First-principles data

Formula  Symmetry  System  Method  Remark  Top optical phonon [cm-1]  lab value
A15 Nb₃Pt  -  at 8 GPa  DFT (PBEsol)  without LO-TO splitting  291  -
AlGa₂P₃  P3m1  on the lattice of Ga2AlAs3  DFT (LDA)  without LO-TO splitting  392  -
AlVZn₂  P4/mmm  -  DFT (PBE)  without LO-TO splitting  327  -
CoMnPd₂  Cm  -  MACE-MPA-0 (machine-learned potential)  without LO-TO splitting  197  -
AlB₂N₄Sc  P-42m  -  DFT (PBEsol)  without LO-TO splitting  865  -
In3GaP4  I-43m  -  DFT (PBEsol)  without LO-TO splitting  302  -
antimony(III) oxide fluoride (SbOF)  P2₁/c  -  PBE+D3(BJ)  without LO-TO splitting  572  -
rock-salt TaC  Fm-3m  -  CHGNet 0.3.0 (machine-learned potential)  without LO-TO splitting  235  -
O₆Sn₂TiZr  P4mm  -  MACE-MPA-0 (machine-learned potential)  doubtful: it relaxed to a cell whose proportions differ from the given one's by over 8%; without LO-TO splitting  872  -
AgCo₂Cu  P-6m2  -  PET-OMat-S (machine-learned potential)  without LO-TO splitting  249  -
SeSn₂Te  R-3m  on the lattice of Pb2SeTe  DFT (PBEsol)  without LO-TO splitting  117  -
sodium cobalt orthosilicate (Na₂CoSiO₄)  C2/m  -  PET-OMat-S (machine-learned potential)  without LO-TO splitting  639  -
AlIn₃N₄  Cm  -  DFT (PBEsol)  without LO-TO splitting  630  -
SSeZn₂  P3m1  +2% biaxial strain in the (0001) plane  DFT (PBEsol)  without LO-TO splitting  296  -
NbO₆Sr₂Ti  I4/m  -  SevenNet-0 (machine-learned potential)  without LO-TO splitting  670  -
AlInN₃Y  P3m1  -  PET-OMat-S (machine-learned potential)  without LO-TO splitting  611  -
Ga₂La  P6/mmm  -  MACE-MPA-0 (machine-learned potential)  without LO-TO splitting  223  -
AlCuPt₂  P4/mmm  +2.4% uniaxial strain along [001]  DFT (LDA)  without LO-TO splitting  264  -
hexagonal lanthanum tribromide  P6₃/m  -  PET-MAD-S 1.6 (machine-learned potential)  without LO-TO splitting  159  -
zinc germanium dinitride (ZnGeN₂)  R-3m  -  PET-OMat-S (machine-learned potential)  without LO-TO splitting  594  ZnGeN2 (Pna21): highest zone-centre phonon = 785.9 cm⁻¹ (single crystal, polarized micro-Raman)
magnesium germanium nitride (MgGeN₂)  R3m  -  DFT (PBE)  without LO-TO splitting  773  -
As₅Nb₆P  C2  -  DFT (PBEsol)  without LO-TO splitting  365  -
CsCl-type InLa  Pm-3m  -  DFT (PBEsol)  without LO-TO splitting  104  -
Ge₄SiSn₃  P3m1  -1.5% biaxial strain in the (11-20) plane, other dimensions held  DFT (PBE)  without LO-TO splitting  356  -
Br₃ClK₄  Im-3m  -  r2SCAN+D4  without LO-TO splitting  132  -
epsilon-indium(II) selenide  -  +1.5% biaxial strain in the (0001) plane  PET-OMAD-S+D3(BJ) (machine-learned potential)  without LO-TO splitting  222  unstrained InSe (P-6m2): highest zone-centre phonon = 226 cm⁻¹ (Raman scattering)
WS2  -  sheet, +2% uniaxial strain in its plane, at right angles to a shortest lattice vector  MACE-MPA-0+D3(BJ) (machine-learned potential)  without LO-TO splitting  423  -
HgS₄SiZn  I-4  -  PET-OMAD-S (machine-learned potential)  without LO-TO splitting  517  -
AlN₅Sc₄  R-3m  -  MACE-MPA-0 (machine-learned potential)  without LO-TO splitting  670  -
SnSi3  Fmm2  +5.4% shear strain between [100] and [001]  DFT (PBEsol)  without LO-TO splitting  470  -
α-BIBO  -  +2.25% biaxial strain in the (100) plane, other dimensions held  PET-MAD-S 1.6 (machine-learned potential)  doubtful: it relaxed to a cell whose proportions differ from the given one's by over 8%; without LO-TO splitting  1415  unstrained BiB3O6 (C2): highest zone-centre phonon = 1484 cm⁻¹ (single crystal, 300 K, polarized infrared reflectivity)
BiNa₆Sb  P-6m2  -  SevenNet-0 (machine-learned potential)  without LO-TO splitting  153  -